When unstrained CeO2 (Fm-3m) is measured, the thermal conductivity is 11.5 W/(m K) (ceramic, 311 K, bulk density 6.20 g/cm3, not fully dense), the thermal conductivity is 10.8 W/(m K) (300 K) and the thermal conductivity is 12 W/(m K) (ceramic, 300 K).
Q: What does PET-OMat-S+D3(BJ) (machine-learned potential) give for ceria (CeO2) in Fm-3m (-1.5% uniaxial strain along [001])?
A: The isotropic average of the lattice thermal conductivity tensor at 300 K is 15.88 W/(m K), the lattice thermal conductivity perpendicular to the c axis at 300 K is 15.09 W/(m K), the c-axis lattice thermal conductivity at 300 K is 17.46 W/(m K) and the average κ_L at 300 K (isotopically pure) is 15.91 W/(m K).

Measurements on Mg2SiO4 (forsterite, Pnma) find a thermal conductivity of 5.1 W/(m K) (average value), a thermal conductivity of 3.336 W/(m K) (ceramic) and a thermal conductivity of 3.3 W/(m K) (ceramic).
Q: What does PET-OMAD-S (machine-learned potential) give for Mg2SiO4 in P-3m1?
A: The isotropic average of the lattice thermal conductivity tensor at 300 K is 8.867 W/(m K), the lattice thermal conductivity perpendicular to the c axis at 300 K is 6.327 W/(m K), the c-axis lattice thermal conductivity at 300 K is 13.95 W/(m K) and the average κ_L at 300 K (isotopically pure) is 9.038 W/(m K).

Q: What does PET-OMat-S+D3(BJ) (machine-learned potential) give for PNO in P32?
A: The isotropic average of the lattice thermal conductivity tensor at 300 K is 17.49 W/(m K), the lattice thermal conductivity perpendicular to the c axis at 300 K is 12.56 W/(m K), the c-axis lattice thermal conductivity at 300 K is 27.36 W/(m K) and the average κ_L at 300 K (isotopically pure) is 17.50 W/(m K).

When GeO2 (P42/mnm) is measured, the thermal conductivity is 52.9 W/(m K) (film, 1100 nm, along c, 300 K, time-domain thermoreflectance).
Q: What does DFT (PBEsol) give for GeO2 in Pnma (remark: doubtful: two programs disagree under PBEsol)?
A: The isotropic average of the lattice thermal conductivity tensor at 300 K is 11.93 W/(m K) and the average κ_L at 300 K (isotopically pure) is 12.12 W/(m K).

Task: estimate the PET-OMat-S (machine-learned potential) result for Cd3ZnS4 in P-43m.
Answer: isotropic average of the lattice thermal conductivity tensor at 300 K 11.20 W/(m K) and average κ_L at 300 K (isotopically pure) 11.74 W/(m K)

In experiments on HgTe (F-43m), the thermal conductivity is 0.02 W/(cm K), the thermal conductivity is 2.14 W/(m K) (300 K, less the electrons' part, lattice conductivity quoted from Whitsett and Nelson) and the thermal conductivity is 2 W/(m K) (298 K, undoped).
Q: What does PET-OMat-S+D3(BJ) (machine-learned potential) give for cinnabar HgTe (remark: doubtful)?
A: The isotropic average of the lattice thermal conductivity tensor at 300 K is 0.514 W/(m K), the lattice thermal conductivity perpendicular to the c axis at 300 K is 0.485 W/(m K), the c-axis lattice thermal conductivity at 300 K is 0.573 W/(m K) and the average κ_L at 300 K (isotopically pure) is 0.515 W/(m K).

Task: estimate the PET-OMat-S (machine-learned potential) result for ZrBa2GeO6 in Fm-3m.
Answer: isotropic average of the lattice thermal conductivity tensor at 300 K 7.526 W/(m K) and average κ_L at 300 K (isotopically pure) 7.602 W/(m K)

Q: What does DFT (r2SCAN) give for MgBaTe2 in Pnma?
A: The isotropic average of the lattice thermal conductivity tensor at 300 K is 1.329 W/(m K) and the average κ_L at 300 K (isotopically pure) is 1.355 W/(m K).

Task: estimate the PET-OMat-S (machine-learned potential) result for AlGa2P2As in I-4m2 (at 1 GPa).
Answer: isotropic average of the lattice thermal conductivity tensor at 300 K 26.38 W/(m K), lattice thermal conductivity perpendicular to the c axis at 300 K 29.34 W/(m K) and average κ_L at 300 K (isotopically pure) 26.79 W/(m K)

Task: estimate the PET-MAD-S 1.6+D3(BJ) (machine-learned potential) result for Sr2ZrO4 in Pbam.
Answer: isotropic average of the lattice thermal conductivity tensor at 300 K 6.621 W/(m K) and average κ_L at 300 K (isotopically pure) 6.652 W/(m K)

Q: What does PET-OMat-S (machine-learned potential) give for ordered Sn0.5Si0.5O2 in Cmmm?
A: The isotropic average of the lattice thermal conductivity tensor at 300 K is 23.83 W/(m K) and the average κ_L at 300 K (isotopically pure) is 24.66 W/(m K).

Task: estimate the PET-OMAD-S (machine-learned potential) result for ordered AlP0.75Sb0.25 in Amm2 (-2.4% uniaxial strain along [100]).
Answer: isotropic average of the lattice thermal conductivity tensor at 300 K 26.32 W/(m K) and average κ_L at 300 K (isotopically pure) 26.61 W/(m K)

Q: What does DFT (r2SCAN) give for ordered ZnSe0.5Te0.5 in P-4m2?
A: The isotropic average of the lattice thermal conductivity tensor at 300 K is 12.96 W/(m K), the lattice thermal conductivity perpendicular to the c axis at 300 K is 13.18 W/(m K), the c-axis lattice thermal conductivity at 300 K is 12.50 W/(m K) and the average κ_L at 300 K (isotopically pure) is 13.51 W/(m K).

Q: What does PET-OMAD-S (machine-learned potential) give for Ga2InAs3 in P63mc?
A: The isotropic average of the lattice thermal conductivity tensor at 300 K is 13.23 W/(m K), the lattice thermal conductivity perpendicular to the c axis at 300 K is 14.46 W/(m K), the c-axis lattice thermal conductivity at 300 K is 10.77 W/(m K) and the average κ_L at 300 K (isotopically pure) is 13.34 W/(m K).

Task: estimate the DFT (r2SCAN) result for ordered Mg0.75Zn0.25O in R-3m.
Answer: isotropic average of the lattice thermal conductivity tensor at 300 K 12.60 W/(m K), lattice thermal conductivity perpendicular to the c axis at 300 K 15.73 W/(m K), c-axis lattice thermal conductivity at 300 K 6.347 W/(m K) and average κ_L at 300 K (isotopically pure) 13.22 W/(m K)

Q: What does PET-OMat-S (machine-learned potential) give for Rb2PbO3 in Cmc21?
A: The isotropic average of the lattice thermal conductivity tensor at 300 K is 1.010 W/(m K) and the average κ_L at 300 K (isotopically pure) is 1.011 W/(m K).